Calculated properties

Task: estimate the GGA-PBEsol result for Li2CuAl (space group Pmmm).
Answer: E_form -0.12 eV/atom

Q: What does r²SCAN give for MnPd15PS15 (space group P1) (remark: the magnetic order is undecided)?
A: The net magnetic moment μ is 0.00 Bohr magnetons per atom.

Q: What does the study of adsorption in HSE06+D4 (starting from r²SCAN+rVV10's structures) give for ZnIn2SnN4(010) (space group Pmn21)?
A: The ΔE_S* (HSE06+D4) is -0.64 eV.

Q: What does r²SCAN give for Ni5Ga2C (space group Cmmm)?
A: The atomic volume is 10.9 Å³ per atom.

Task: estimate the r²SCAN result for WSi2P4 (space group R3m).
Answer: bulk modulus B 41 GPa

Task: estimate the HSE result for Cs3NbTe4 (space group Pnma).
Answer: atomic volume 48.7 Å³ per atom

Task: estimate the r²SCAN result for the (10-10) surface of LiLa3SiS7 (space group P63).
Answer: surface energy σ 0.66 J/m²

Q: What does r²SCAN+rVV10 give for Cu3Ag17 (space group P1)?
A: The bulk modulus B is 118 GPa.

Task: estimate the r²SCAN+rVV10 result for Eu3IrC4 (space group C2/m).
Answer: mass per unit volume 8.40 g/cm3, formation energy with respect to competing phases 13 meV per atom, cohesive energy E_c 6.04 eV/atom and electronic DOS g(E_F) 0.48 per eV per atom

Q: What does HSE give for orthorhombic CaGe2O5?
A: The minimum vertical separation between the two lowest conduction bands near the CBM (HSE06, up to 5 eV) is 2.17 eV.

Task: estimate the r²SCAN+U result for Ni15MnO16 (space group P-1).
Answer: atomic volume 9.2 Å³ per atom

Q: What does r²SCAN+rVV10 give for KLaTi3Bi3Sb2 (space group C2/m)?
A: The mass per unit volume is 7.36 g/cm3, the cohesive energy E_c is 3.97 eV/atom and the electronic DOS g(E_F) is 0.60 per eV per atom.

Task: estimate the an optimally tuned hybrid (PBE-based) result for smirnite (Bi2O2(TeO3)).
Answer: SR exact-exchange weight from optimal tuning 20.3 % and ⟨r²⟩ − ⟨r⟩² of the Wannier function used for tuning 1.35 Å²

Task: estimate the r²SCAN+rVV10 result for SnTe (space group P213).
Answer: modulus of rigidity (G) 13 GPa and elastic modulus 32 GPa
In experiments on SnTe (Fm-3m), the shear modulus is 20.8 GPa (isotropic average of measured elastic constants) and the Young's modulus is 51.2 GPa (ultrasonic pulse echo).

Task: estimate the HSE result for Ba3Ge2Po6 (space group R-3c).
Answer: atomic volume 43.0 Å³ per atom

Q: What does r²SCAN+rVV10 give for MgC2 (space group P42/mnm)?
A: The modulus of rigidity (G) is 29 GPa and the elastic modulus is 79 GPa.